First-principles data

cubic BaSnO3 (Pm-3m) by CHGNet 0.3.0 (machine-learned potential) => longitudinal speed of sound in a polycrystal 5.273 km/s, transverse speed of sound in a polycrystal 2.796 km/s, elastic Debye temperature 379.9 K; vs measured: longitudinal speed of sound 6.373 km/s (polycrystal, 95% dense, ultrasonic pulse-echo), transverse speed of sound 3.814 km/s (polycrystal, 95% dense, ultrasonic pulse-echo), Debye temperature 522 K (cubic, ceramic, from elastic constants, about 95% dense, ultrasonic pulse-echo)
CdO4Sn3 (#221) by PET-OMat-S (machine-learned potential) => longitudinal speed of sound in a polycrystal 4.363 km/s, transverse speed of sound in a polycrystal 2.126 km/s, elastic Debye temperature 282.3 K
MnFePt6 (Fm-3m) by SevenNet-l3i5 (machine-learned potential) => longitudinal speed of sound in a polycrystal 4.546 km/s, transverse speed of sound in a polycrystal 2.271 km/s, elastic Debye temperature 307.1 K
antifluorite dimagnesium silicide by WC => longitudinal speed of sound in a polycrystal 7.650 km/s, transverse speed of sound in a polycrystal 4.795 km/s, elastic Debye temperature 568.8 K; vs measured: Debye temperature 450 K
cubic monostrontium ruthenate (#221) by MACE-MPA-0 (machine-learned potential) => longitudinal speed of sound in a polycrystal 6.313 km/s, transverse speed of sound in a polycrystal 3.059 km/s, elastic Debye temperature 439.6 K; vs measured: SrRuO3 (Pnma): longitudinal speed of sound 6.312 km/s (polycrystal, 295 K, experimental column of Table IV), transverse speed of sound 3.083 km/s (polycrystal, 295 K, experimental column of Table IV); SrRuO3 (orthorhombic distorted perovskite, Pnma): Debye temperature 368 K (ceramic, calorimetric, thermal relaxation calorimetry)
calcium disilicide (CaSi2) (#213) by PBEsol => longitudinal speed of sound in a polycrystal 6.063 km/s, transverse speed of sound in a polycrystal 2.774 km/s, elastic Debye temperature 337.1 K
tiemannite (mercuric selenide), same cell size and shape as CdSe by PBEsol => longitudinal speed of sound in a polycrystal 3.039 km/s, transverse speed of sound in a polycrystal 1.268 km/s, elastic Debye temperature 140.3 K; vs measured: unstrained HgSe (F-43m): Debye temperature 151 K (from elastic constants, 10 MHz pulse-echo elastic constants)
cubic cadmium(II) selenide (#216) by Stillinger-Weber (force field) => longitudinal speed of sound in a polycrystal 4.072 km/s, transverse speed of sound in a polycrystal 2.333 km/s, elastic Debye temperature 255.1 K; vs measured: CdSe (P63mc): longitudinal speed of sound 3.86 km/s (300 K), transverse speed of sound 1.54 km/s (single crystal, 300 K, piezoelectrically active shear mode), Debye temperature 181 K
fcc gold by CHGNet 0.3.0 (machine-learned potential) => longitudinal speed of sound in a polycrystal 2.556 km/s, transverse speed of sound in a polycrystal 0.655 km/s, elastic Debye temperature 84.67 K; vs measured: longitudinal speed of sound 3240 m/s (293 K, hard drawn), transverse speed of sound 1.2 km/s (polycrystal, 295 K), Debye temperature 165 K (compiled low-temperature limit)
rubidium tin tribromide (RbSnBr3) (#221) by PET-OMat-S (machine-learned potential) => longitudinal speed of sound in a polycrystal 2.890 km/s, transverse speed of sound in a polycrystal 1.503 km/s, elastic Debye temperature 145.7 K
Co4MoTi (#216) by EAM (force field) => longitudinal speed of sound in a polycrystal 5.654 km/s, transverse speed of sound in a polycrystal 2.915 km/s, elastic Debye temperature 412.4 K
CsCl-type ruthenium monoaluminide by SevenNet-l3i5 (machine-learned potential) => longitudinal speed of sound in a polycrystal 6.129 km/s, transverse speed of sound in a polycrystal 2.871 km/s, elastic Debye temperature 403.4 K
fluorite-type Ga2Pt (#225) by PET-MAD-S 1.6 (machine-learned potential) => longitudinal speed of sound in a polycrystal 3.389 km/s, transverse speed of sound in a polycrystal 0.933 km/s, elastic Debye temperature 121.9 K
rocksalt scandium mononitride (#225), same cell size and shape as HfN by MACE-MPA-0 (machine-learned potential) => longitudinal speed of sound in a polycrystal 9.675 km/s, transverse speed of sound in a polycrystal 6.152 km/s, elastic Debye temperature 888.4 K; vs measured: unstrained ScN (Fm-3m): Debye temperature 721 K
CsCl-type AuMg by PET-OMat-S (machine-learned potential) => longitudinal speed of sound in a polycrystal 3.490 km/s, transverse speed of sound in a polycrystal 1.786 km/s, elastic Debye temperature 227.2 K
spinel O4Sc2Zn by SevenNet-l3i5 (machine-learned potential) => longitudinal speed of sound in a polycrystal 7.411 km/s, transverse speed of sound in a polycrystal 3.980 km/s, elastic Debye temperature 574.9 K
rocksalt titanium mononitride by MACE-MPA-0 (machine-learned potential) => longitudinal speed of sound in a polycrystal 9.246 km/s, transverse speed of sound in a polycrystal 5.514 km/s, elastic Debye temperature 857.2 K; vs measured: longitudinal speed of sound 9.4 km/s (Brillouin scattering), transverse speed of sound 5.72 km/s (Brillouin scattering), Debye temperature 636 K (rock-salt (B1))
L12 Pt3Sc (#221) by PET-OMat-S (machine-learned potential) => longitudinal speed of sound in a polycrystal 4.324 km/s, transverse speed of sound in a polycrystal 2.243 km/s, elastic Debye temperature 296.4 K
Ag5Zr (#216) by EAM (force field) => longitudinal speed of sound in a polycrystal 4.036 km/s, transverse speed of sound in a polycrystal 1.960 km/s, elastic Debye temperature 249.0 K
L12 InPt3 by SevenNet-l3i5 (machine-learned potential) => longitudinal speed of sound in a polycrystal 3.875 km/s, transverse speed of sound in a polycrystal 1.696 km/s, elastic Debye temperature 223.3 K; vs measured: Debye temperature 272 K (Cu3Au type, calorimetric, extrapolated to 0 K)
B2 RuV (#221) by PET-OMat-S (machine-learned potential) => longitudinal speed of sound in a polycrystal 5.850 km/s, transverse speed of sound in a polycrystal 2.716 km/s, elastic Debye temperature 381.7 K
CIn (#225) by PET-MAD-S 1.6 (machine-learned potential) => longitudinal speed of sound in a polycrystal 5.374 km/s, transverse speed of sound in a polycrystal 2.808 km/s, elastic Debye temperature 390.9 K
RuTe2 (Pa-3) by PBEsol (remark: doubtful) => longitudinal speed of sound in a polycrystal 5.204 km/s, transverse speed of sound in a polycrystal 3.079 km/s, elastic Debye temperature 360.9 K
γ-nickel by LDA => longitudinal speed of sound in a polycrystal 6.459 km/s, transverse speed of sound in a polycrystal 3.413 km/s, elastic Debye temperature 526.6 K; vs measured: longitudinal speed of sound 5480 m/s, transverse speed of sound 3 km/s (approximate), Debye temperature 450 K (fcc)
CaPb3 (#221), same cell size and shape as LaPb3 by MACE-MPA-0 (machine-learned potential) => longitudinal speed of sound in a polycrystal 2.460 km/s, transverse speed of sound in a polycrystal 1.277 km/s, elastic Debye temperature 136.2 K
CrN2Zr (#123) by PBE => longitudinal speed of sound in a polycrystal 8.044 km/s, transverse speed of sound in a polycrystal 4.747 km/s, elastic Debye temperature 706.3 K
rocksalt thallous iodide by PBE (remark: doubtful) => longitudinal speed of sound in a polycrystal 1.911 km/s, transverse speed of sound in a polycrystal 0.995 km/s, elastic Debye temperature 93.21 K; vs measured: TlI (Cmcm): Debye temperature 103 K (polycrystal, calorimetric, specific heat at 1.7-20 K)
B1 indium(III) nitride, same cell size and shape as ZrN by PBE => longitudinal speed of sound in a polycrystal 6.562 km/s, transverse speed of sound in a polycrystal 3.666 km/s, elastic Debye temperature 528.7 K; vs measured: unstrained InN (P63mc): Debye temperature 660 K (298 K)
cubic zinc telluride by CHGNet 0.3.0 (machine-learned potential) => longitudinal speed of sound in a polycrystal 3.604 km/s, transverse speed of sound in a polycrystal 1.090 km/s, elastic Debye temperature 119.4 K; vs measured: longitudinal speed of sound 3.8 km/s (298 K), Debye temperature 223 K
MgCu2-type Al2Sr (#227) by PET-OMat-S (machine-learned potential) => longitudinal speed of sound in a polycrystal 5.710 km/s, transverse speed of sound in a polycrystal 3.693 km/s, elastic Debye temperature 420.2 K
BeCo2Ti (#225) by r2SCAN => longitudinal speed of sound in a polycrystal 7.426 km/s, transverse speed of sound in a polycrystal 4.300 km/s, elastic Debye temperature 646.0 K
rocksalt lead(II) telluride (#225) by PBEsol => longitudinal speed of sound in a polycrystal 3.133 km/s, transverse speed of sound in a polycrystal 1.817 km/s, elastic Debye temperature 186.6 K; vs measured: longitudinal speed of sound 2910 m/s (rock-salt, ultrasonic), transverse speed of sound 1600 m/s (NaCl type), Debye temperature 135.2 K (rocksalt, powder X-ray diffraction)